Simulation summary

| Compound | Space group | experiment | Method | Remark | Cell volume per atom [Å³ per atom] |
|---|---|---|---|---|---|
| NaCl-type iron mononitride | - | FeN (F-43m): volume 9.99 Å³/atom (diffraction) | PBE | not the ground state; doubtful | 8.3 |
| ordered Ba0.5Ca0.5SnO3 | P4mm | - | vdW-DF-cx | - | 14.0 |
| ordered InGa0.5Al0.5O3 | Cm | - | PBEsol | - | 11.7 |
| ordered KTa0.5Nb0.5O3 | Fm-3m | - | PBEsol | - | 12.7 |